## rhombohedral Ca2NaIO6 (R-3)
r2SCAN results
volume per atom: 12.8 A^3/atom

## tetragonal PtSrN (I4/mmm)
r2SCAN results
volume per atom: 19.2 A^3/atom

## rhombohedral KIF6 (R-3)
r2SCAN+rVV10 results
volume per atom: 14.9 A^3/atom

## tetragonal Cd4Hf3Sc (I4/mmm)
r2SCAN results
volume per atom: 21.0 A^3/atom

## tetragonal GaCsH4 (P42/nmc)
r2SCAN results
volume per atom: 20.1 A^3/atom

## orthorhombic ZnSeO3 (Pnma)
r2SCAN+rVV10 results
volume per atom: 11.3 A^3/atom
experimental value: ZnSeO3 (Pbca): volume 13.40 Å³/atom (diffraction)

## orthorhombic ZnAgMg (Imma)
r2SCAN results
volume per atom: 17.4 A^3/atom

## LiGaF3 (P-1)
r2SCAN results
volume per atom: 12.5 A^3/atom

## SrO (P63/mmc)
r2SCAN results
volume per atom: 20.3 A^3/atom
experimental value: SrO (Fm-3m): volume 17.19 Å³/atom (298 K, diffraction)

## monoclinic Ti4Tl2O9 (C2/m)
r2SCAN results
volume per atom: 14.0 A^3/atom
experimental value: volume 13.78 Å³/atom (diffraction)

## tetragonal Bi5O4S2Cl3 (I4mm)
r2SCAN+rVV10 results
volume per atom: 19.9 A^3/atom

## hexagonal PtLiH (P-6m2)
r2SCAN results
volume per atom: 9.5 A^3/atom